Calculated properties

PET-OMAD-S+D3(BJ) (machine-learned potential) gives Bi1 Ca4 I5 [I4/mmm, No. 139] a cell volume per atom of 37.8 Å^3/atom. DFT-PBEsol gives Co1 Ge1 Pd3 Si3 [Pm, No. 6] ((001) in-plane biaxial strain of +1%) a cell volume per atom of 14.2 Å^3/atom. PET-OMat-S (machine-learned potential) gives Al2 Co1 Nb1 [I-4m2, No. 119] a cell volume per atom of 14.6 Å^3/atom. DFT-PBE gives Sr2ZrTiO6 [P4mm] a cell volume per atom of 13.5 Å^3/atom. DFT-PBEsol predicts that Ag1 Bi2 Br1 S3 [P21/m, No. 11] (+2.4% axial strain in the [100] direction) has a cell volume per atom of 23.5 Å^3/atom. MACE-MPA-0 (machine-learned potential) gives Co1 Fe1 Ni2 [Pmm2, No. 25] (-1% axial strain in the [001] direction) a cell volume per atom of 11.2 Å^3/atom. PET-OMat-S+D3(BJ) (machine-learned potential) gives Mo2 S7 Se1 W2 [P3m1, No. 156] (under 1.5 GPa) a cell volume per atom of 17.3 Å^3/atom. DFT (r2SCAN) predicts that Cl6 K2 Ta1 [Fm-3m, No. 225] (+1% axial strain in the [110] direction) has a cell volume per atom of 26.8 Å^3/atom. Experiment gives unstrained Cl6 K2 Ta1 (Fm-3m) a volume of 27.72 Å³/atom (293 K, diffraction). DFT-PBEsol predicts that Ag1 O5 Se1 V1 [Pbcm, No. 57] ((100) in-plane biaxial strain of +1.5%) has a cell volume per atom of 13.3 Å^3/atom. PET-OMat-S (machine-learned potential) gives Fe3 Mn1 [R-3m, No. 166] ((11-20) in-plane biaxial strain of +0.5%) a cell volume per atom of 11.3 Å^3/atom. DFT-PBEsol predicts that Hf1 O6 Pb2 Ti1 [Pmm2, No. 25] ((001) in-plane biaxial strain of -1%) has a cell volume per atom of 13.4 Å^3/atom. CHGNet 0.3.0 (machine-learned potential) predicts that CoNi3Al4 [R-3m] has a cell volume per atom of 11.9 Å^3/atom. DFT (r2SCAN) gives C3 Hf3 N4 Nb4 [Cm, No. 8] (-1% axial strain in the [010] direction) a cell volume per atom of 11.3 Å^3/atom. SevenNet-0 (machine-learned potential) gives Ge1 N4 Si2 [Pm, No. 6] (under 10 GPa) a cell volume per atom of 10.8 Å^3/atom. DFT (LDA) predicts that Mo1 Te4 W1 [Cm, No. 8] has a cell volume per atom of 24.5 Å^3/atom. DFT-PBE gives Cd1 Hg1 Se2 [R3m, No. 160] a cell volume per atom of 30.4 Å^3/atom. DFT-PBEsol gives Hf1 O6 Sr2 Ti1 [Amm2, No. 38] ((001) in-plane biaxial strain of -2%) a cell volume per atom of 12.6 Å^3/atom. PET-OMat-S+D3(BJ) (machine-learned potential) gives γ-Si3N4 a cell volume per atom of 8.3 Å^3/atom. As measured, Si3N4 (P63/m) has a volume of 10.39 Å³/atom (200 K, diffraction). MACE-MPA-0 (machine-learned potential) predicts that Ge2 Si3 Sn3 [R3m, No. 160] (under 1.5 GPa) has a cell volume per atom of 25.7 Å^3/atom. rigid-ion Morse (force field) predicts that Zn2SnSiO6 [R3] has a cell volume per atom of 10.1 Å^3/atom. DFT (LDA) gives C6 Pd1 [P6/mmm, No. 191] a cell volume per atom of 9.2 Å^3/atom. DFT-PBEsol predicts that CsCl-type YZn ((111) in-plane biaxial strain of +2%) has a cell volume per atom of 22.5 Å^3/atom. In the lab, unstrained YZn (Pm-3m) shows a volume of 22.56 Å³/atom (diffraction). MACE-MPA-0 (machine-learned potential) predicts that ZrNb3O8 [Cmmm] has a cell volume per atom of 12.5 Å^3/atom. PET-MAD-S 1.6 (machine-learned potential) gives spinel ZnGa2O4 (+2.4% axial strain in the [111] direction) a cell volume per atom of 10.4 Å^3/atom.